First-principles data

formula  symmetry  method  V/N [Å3/atom]  expt.
orthorhombic ZnMg$_{3}$F$_{8}$  Immm, no. 71  PBEsol  11.1  -
rhombohedral gallium sesquisulfide  R-3c, no. 167  PBE  18.7  Ga2S3 (Cc): volume 21.34 Å³/atom (294 K, diffraction)
Li2SbNbO6  R3  MACE-MPA-0 (machine-learned potential)  10.9  -
trigonal NiCoAsSb  P3m1, no. 156  SevenNet-l3i5 (machine-learned potential)  15.9  -